Q: What does PBE give for barium zirconium oxide (BaZrO$_{3}$) in I4/mcm?
A: The mass density is 6.093 g/cm3, the mean NN distance is 2.284 Å, the cell length a is 5.974 Å, the lattice parameter c is 8.449 Å and the average distance from the Ba site to its 8 nearest neighbors is 2.979 Å.
Experimentally, BaZrO3 (cubic, Pm-3m) has a density of 6.26 g/cm³ (theoretical density).

Q: What does rVV10 give for WMoS$_{2}$Te$_{2}$ in P$\bar{6}$m2 (+1.6% biaxial strain in the (0001) plane, other dimensions held)?
A: The E$_{strain}$ is 6.244 meV atom⁻¹ and the average in-plane normal stress (+ tensile, − compressive) is 2.846 GPa.

Q: What does PBE+U give for Sr$_{3}$CaMn$_{4}$O$_{12}$ in C2?
A: The ΔE$_{f}$ is -2.46 eV per atom.

Task: estimate the PET-MAD-S 1.6 (machine-learned potential) result for HfNbN$_{2}$ in Cm (-1% biaxial strain in the (001) plane).
Answer: E$_{strain}$ 3.867 meV atom⁻¹ and average in-plane normal stress (+ tensile, − compressive) -5.541 GPa

Q: What does PBE give for GaTaCGe in P3m1?
A: The cell length a is 3.348 Å, the lattice parameter c is 14.42 Å, the mass density is 7.954 g/cm3, the mean NN distance is 2.219 Å and the longest Ga–neighbour distance in the first coordination sphere is 2.644 Å.

Task: estimate the MACE-MPA-0 (machine-learned potential) result for Pt2PdNiSi4 in Pm (at 12 GPa).
Answer: atomic volume 13.6 Å^3/atom

Q: What does PBE give for GaInAsSb in P3m1?
A: The ΔE$_{f}$ is -0.18 eV per atom.

Task: estimate the MACE-MPA-0 (machine-learned potential) result for NaLiTa$_{2}$O$_{6}$ in Cmmm (remark: without LO-TO splitting).
Answer: highest phonon wavenumber at q = 0 (without LO–TO splitting) 896 cm-1

Q: What does PBE+U give for Sr$_{2}$CrGaO$_{5}$ in Ima2?
A: The atomic volume is 13.8 Å^3/atom.

Task: estimate the PBE result for CrFeO$_{3}$ in R$\bar{3}$ (+2.4% uniaxial strain along [0001], other dimensions held).
Answer: mean NN distance 1.952 Å, shortest O–X distance (X in the first shell) 1.950 Å and longest O–neighbour distance in the first coordination sphere 2.285 Å

Task: estimate the r2SCAN result for BaSnZr2O6 in Pmm2 (+1% biaxial strain in the (001) plane, other dimensions held).
Answer: mean NN distance 2.166 Å, shortest O–X distance (X in the first shell) 1.990 Å and longest O–neighbour distance in the first coordination sphere 2.386 Å

Task: estimate the PBEsol result for GaAl$_{2}$PAs$_{2}$ in P3m1.
Answer: atomic volume 22.0 Å^3/atom

Task: estimate the SevenNet-l3i5 (machine-learned potential) result for RbNi$_{4}$In$_{6}$ in P$\bar{6}$m2.
Answer: ΔE$_{f}$ -0.01 eV per atom

Task: estimate the PBE result for CsSe2O6 in Fd-3m.
Answer: elastic Debye temperature θ$_{D}$ 544.2 K

Q: What does PBE give for TaSi$_{3}$C$_{4}$ in P3m1?
A: The elastic modulus C$_{33}$ is 476.6 GPa and the elastic modulus C$_{44}$ is 70.60 GPa.

Task: estimate the LDA result for K2LiVS4 in Fddd (+2% biaxial strain in the (001) plane).
Answer: atomic volume 23.8 Å^3/atom

Q: What does PBEsol give for Al$_{6}$P$_{5}$N in P31m (+2.4% biaxial strain in the (0001) plane)?
A: The perpendicular strain ε$_{⊥}$ along the (0001) normal is -1.241 %.

Q: What does GW (G0W0@PBE) give for NaCl-type calcium monoselenide?
A: The theoretical band gap is 3.76 eV.
Experiment gives it a band gap of 3.85 eV.

Task: estimate the PBE result for Ca3LaGe8 in P-4m2 (+0.5% biaxial strain in the (100) plane).
Answer: N(E) within ~0.4 eV of E$_{F}$ 0.344 states/eV per atom, E$_{strain}$ 0.298 meV atom⁻¹ and average in-plane normal stress (+ tensile, − compressive) 0.403 GPa

Q: What does SevenNet-0 (machine-learned potential) give for Rb$_{2}$AgCrF$_{6}$ in Fm$\bar{3}$m?
A: The atomic volume is 17.1 Å^3/atom.

Task: estimate the PBEsol result for Pt$_{3}$Ni$_{5}$Si$_{4}$ in P3m1 (+1.5% biaxial strain in the (10-10) plane).
Answer: lattice parameter c 11.33 Å, mass density 11.00 g/cm3, mean NN distance 2.326 Å, shortest Si–X distance (X in the first shell) 2.242 Å, longest Si–neighbour distance in the first coordination sphere 3.033 Å and perpendicular strain ε$_{⊥}$ along the (10$\bar{1}$0) normal -1.511 %

Q: What does vdW-DF-cx give for InGaNSb in Cm?
A: The N(E) within ~0.2 eV of E$_{F}$ is 0.239 states/eV per atom.

Q: What does PBE+D3 give for CdBeSeTe in Pmm2 (remark: doubtful: it includes the strain energy of another functional's geometry)?
A: The ΔE$_{f}$ is -0.45 eV per atom.

Q: What does PBE give for GaAlAsSb in R3m?
A: The atomic volume is 26.7 Å^3/atom.

Task: estimate the vdW-DF2 result for Cd$_{2}$SeTe in R3m (-1.5% biaxial strain in the (0001) plane).
Answer: E$_{strain}$ 2.914 meV atom⁻¹ and average in-plane normal stress (+ tensile, − compressive) -0.874 GPa

Q: What does LDA give for AlGe2TaO6 in Fm-3m (at 7.5 GPa)?
A: The atomic volume is 10.6 Å^3/atom.

Task: estimate the r2SCAN result for Fe3Co3Ni2 in Pmmm (at 6 GPa).
Answer: N(E) within ~0.2 eV of E$_{F}$ 0.712 states/eV per atom, spin polarisation in the vicinity of the Fermi level -62.77 % and largest local spin magnetic moment μ$_{spin}$ 2.813 Bohr magnetons

Task: estimate the PBE+D3(BJ) result for tetragonal bismuth(III) oxychloride in P4/nmm (at 2 GPa).
Answer: relative volume change -3.296 %

Q: What does r2SCAN give for RbAu4In2 in I4/mcm (+1.6% uniaxial strain along [001], other dimensions held) (remark: doubtful)?
A: The E$_{strain}$ is 3.421 meV atom⁻¹.

Task: estimate the PBEsol result for Fe$_{3}$Au in Pm$\bar{3}$m.
Answer: atomic volume 12.7 Å^3/atom

Task: estimate the PBE result for MnVO$_{3}$ in R$\bar{3}$ (at 3 GPa).
Answer: cell length a 4.996 Å, lattice parameter c 14.08 Å, mass density 5.037 g/cm3, mean NN distance 1.915 Å, shortest Mn–X distance (X in the first shell) 2.019 Å and longest Mn–neighbour distance in the first coordination sphere 2.188 Å

Task: estimate the PBEsol result for SrFe$_{2}$TiO$_{6}$ in R3.
Answer: ΔE$_{f}$ -2.20 eV per atom